Q: What does WC give for bcc Li (+2.4% uniaxial strain along [001])?
A: The DOS near EF (about ±0.2 eV) is 0.484 states/eV per atom, the Fermi velocity averaged over the Fermi surface is 8.411 10⁵ m/s, the Drude plasma energy ħω_p averaged over directions is 6.652 eV, the bare in-plane plasma frequency ωp,ab is 6.661 eV, the c-axis unscreened plasma energy is 6.633 eV and the ρ0λ averaged over transport directions is 9.640 10⁻¹⁶ Ω m².
In experiments on unstrained Li (Im-3m), the plasma energy is 6.4 eV (by fitting optical data) and the plasma energy is 6.4 eV (Drude fit to optical data).

Task: estimate the SCAN result for Au2InPt (I4/mmm, #139).
Answer: DOS near EF (about ±0.2 eV) 0.351 states/eV per atom and Fermi velocity averaged over the Fermi surface 9.486 10⁵ m/s